DFT results

Within PBE, NbNO [C2/m] is found to have a density ρ of 4.959 g/cm3, a mean nearest-neighbour (NN) spacing of 1.930 Å, a lattice parameter a of 13.14 Å, a b-axis lattice constant of 3.873 Å, a cell parameter along the c axis of 6.796 Å and a cell angle beta (conventional cell) of 107.8 °.

Within PBE, Zn₂SnGeO₆ [R3] is found to have a volume per atom of 10.8 Å^3/atom.

the V₃B₂(1 0 0) surface [P4/mbm] (8.5 Å film) was studied in LDA (remark: doubtful: it includes the strain energy of another functional's geometry), where its surface formation energy equals 4.49 J m⁻².

ZrTa₂Mo₃C₆ [P2/m] was studied in PBEsol, where its mean interatomic distance between tantalum and its 6 nearest neighbouring atoms equals 2.189 Å.

Within PBEsol, neutral interstitial yttrium in Y₂ScInN₄ [R3m] (32-atom cell) is found to have a maximum displacement of a host atom from its unrelaxed position of 1.949 Å.

Sulfur substituting for selenium in CuSe₂ [Pa-3] (6.25% S) was studied in PBE, where its average DOS within approximately ±0.4 eV of the Fermi level equals 0.574 states/eV per atom.

A (11-20)-oriented slab of KO₃Br (about 12 Å thick, with S for the outermost O) was studied in PBE0@PBE, where its electron affinity χ equals 2.47 eV.

the Zr₂AlN MAX phase(10-10) surface (14.0 Å film) was studied in AM05 (remark: doubtful: it includes the strain energy of another functional's geometry), where its surface formation energy equals 2.49 J m⁻².

The (11-20) surface of Al2CO [P-6m2] (5.2 Å film) was studied in PBEsol, where its ionisation energy equals 4.90 eV.

Within PBEsol, Co₃Si [P6₃/mmc] is found to have a volume per atom of 10.3 Å^3/atom.

A nanosheet of InSb₃Se₂Te₄ [Pm] (2 layers) was studied in PBE+D3(BJ), where its mean nearest-neighbour (NN) spacing equals 2.916 Å, its distance between the outermost atomic planes equals 16.93 Å and its mean interlayer distance equals 9.712 Å.

Within PBE, PtAu [P4/mmm] (remark: doubtful: it includes the strain energy of another functional's geometry) is found to have a ΔE_mix vs. Fm-3m Pt and Fm-3m Au of 76.38 meV atom⁻¹.

the MgCd₄Te₅(1 0 0) surface [Imm2] (4.7 Å film) was studied in PBE, where its surface formation energy equals 0.18 J m⁻².

Within PBE, Li₃In [Fm-3m] is found to have an average DOS within approximately ±0.2 eV of the Fermi level of 0.400 states/eV per atom and a mean Fermi velocity ⟨vF⟩ of 8.468 10⁵ m/s.

Within MACE-MPA-0 (machine-learned potential), SiGe [Fmmm] is found to have a volume per atom of 17.4 Å^3/atom.

Within optB88-vdW, chlorine substituting for oxygen in layered LiNbO₂ (1 in 16) (remark: doubtful: the moment doesn't fit the electron count, so bands are partly filled on this k-mesh) is found to have a calculated largest Eg near the Fermi energy of 1.316 eV and a calculated electronic gap between occupied and empty levels of 0.000 eV.

Within PBE, antimony substituting for selenium (next to 3 Cd and 1 Mg) in MgCdSe₂ [P3m1] (1 in 18) is found to have a M_tot per cell of 1 μ_B and a largest local magnetic moment (spin contribution) of 0.210 μ_B.

AgAuCd₂Sb₂ [R3m] was studied in MACE-MPA-0 (machine-learned potential), where its heat of formation equals -0.06 eV/atom.

Within PBE, Sr₂SnS₄ [Ama2] is found to have a lattice parameter a of 10.12 Å, a b-axis lattice constant of 10.53 Å and a cell parameter along the c axis of 7.323 Å. As measured, Sr2SnS4 (Ama2) has a = 9.977, b = 10.311, c = 7.243 Å (powder X-ray diffraction, on the paper's own axes).

Within MACE-MPA-0 (machine-learned potential), the Mn₃As₂(0 1 0) surface [C2/m] (6.9 Å film) is found to have a surface formation energy of 1.06 J m⁻².

the TiWSi₄(1 1 0) surface [F222] (8.1 Å film) was studied in PBE, where its WF equals 4.29 eV.

the WMo₂(0 0 1) surface [Fmmm] (6.7 Å film) was studied in PBE (remark: doubtful: it includes the strain energy of another functional's geometry), where its surface formation energy equals 3.05 J m⁻².

Within PBE, W₆C₅ [C2/m] is found to have an average DOS within approximately ±0.4 eV of the Fermi level of 0.339 states/eV per atom.

Within PBE, a (11-20)-oriented slab of HgCdSe₂ (about 9 Å thick, with S for the outermost Se) (remark: doubtful) is found to have a shortest interatomic distance between a substituted site and the remainder of the film of 2.435 Å.